Computed values

Mg2In2O5 (R3m), +1.5% uniaxial strain along [0001] by GGA-PBEsol => static relative permittivity 14.9
herzenbergite (SnS), +2% (100) biaxial strain by DD-RSH-CAM (remark: doubtful: the result may owe much to the strain of another method's geometry) => calculated bandgap energy 1.59 eV; vs lab value: unstrained SnS (orthorhombic, Pnma): band gap 1.08 eV (single crystal, 300 K, indirect, optical absorption)
GaInLu3N5 (Imm2, orthorhombic) by GGA-PBEsol => average volume per atom 12.3 A^3/atom
MnTiTe4 (P-3m1, trigonal) by MN15-L => net magnetization 0.52 μ_B/atom
ordered Mg0.75Hg0.25S (Cmmm, orthorhombic) by SCAN => electron effective mass 0.25 m_0
Pb2Zn2SeS3 (Pm, monoclinic) by OFR2 => E_f -0.68 eV/atom
Mo2W3Nb4 (P-3m1, trigonal) by PET-OMAD-S (machine-learned potential) => G_VRH 74.48 GPa, aggregate Young's modulus Y (VRH) 200.6 GPa, elastic modulus C11 313.5 GPa, elastic modulus C12 166.9 GPa, elastic modulus C13 174.7 GPa, elastic modulus C33 301.3 GPa
HfCdZnO4 (Amm2, orthorhombic) by GGA-PBEsol (remark: doubtful: the cell and its end members may not have kept one structure) => Zn2HfO4–Cd2HfO4 mixing energy (Cmmm endmembers as reference) 34.63 meV atom⁻¹
ZnAgAu2 (Pm, monoclinic) by PET-OMAD-S (machine-learned potential) => G_VRH 24.52 GPa, aggregate Young's modulus Y (VRH) 69.37 GPa, VRH Poisson's ratio 0.415, polycrystalline longitudinal sound velocity 3.393 km s⁻¹, isotropic aggregate VS 1.296 km s⁻¹, ΘD (elastic) 173.2 K
W6MoRh (Cmmm) by r²SCAN+SOC => average volume per atom 15.6 A^3/atom
PtSnZr2Se8 (P3m1, trigonal), +1% (0001) biaxial strain by r²SCAN+D3(BJ) => length of lattice vector a 3.812 Å, cell parameter along the c axis 23.74 Å, mass density 6.271 g/cm³, avg. NN distance rNN 2.657 Å, distance from selenium to the closest atom in its first coordination shell 2.532 Å, maximum distance from Se to its first-shell neighbors 2.710 Å
Cs2SiCl6 (Fm-3m, cubic) by HSE06 hybrid DFT => average volume per atom 31.4 A^3/atom
Tl2CaI4 (C2/m, monoclinic), -3.6% uniaxial deformation along [010] by HSE06 hybrid DFT => calculated bandgap energy 3.16 eV
NiAs-type PdTe by r2SCAN meta-GGA => in-plane ρλ product 13.24 10⁻¹⁶ Ω m², ρλ figure of merit for c-axis transport 7.428 10⁻¹⁶ Ω m²
ordered Sc0.75In0.25N (I4/mmm, tetragonal) by r2SCAN meta-GGA => average volume per atom 11.8 A^3/atom
Nb2Ta (Fd-3m, cubic) by HSE06 hybrid DFT => E_f 0.06 eV/atom
YCu2GeAs (I4mm), on the lattice of YRu2GeAs by r²SCAN+SOC (remark: doubtful) => DOS within ~0.2 eV of EF 0.398 states/eV per atom
InIrRhTi (F-43m, cubic) by PET-OMAD-S (machine-learned potential) => average volume per atom 15.4 A^3/atom
LiKSe (P4/nmm, tetragonal) by SCAN => average volume per atom 24.2 A^3/atom; vs lab value: volume 24.62 Å³/atom (diffraction)
D03 Fe3Si, -1.6% uniaxial deformation along [001] by HSE06 hybrid DFT (remark: without LO-TO splitting) => highest Γ-point phonon frequency 309 1/cm
Ga2Zn3O6 (R3m, rhombohedral) by r2SCAN meta-GGA => calculated bandgap energy 1.53 eV
OsScNaH6 (F-43m, cubic) by r²SCAN+rVV10+SOC => E_f -0.50 eV/atom
Be3ZnSe3Te (Pm) by r2SCAN meta-GGA => Be-site bond length averaged over the 4 nearest neighbours 2.317 Å
Heusler SnCo2Sc, pressure: 20 GPa by HISS => calculated bandgap energy 0.00 eV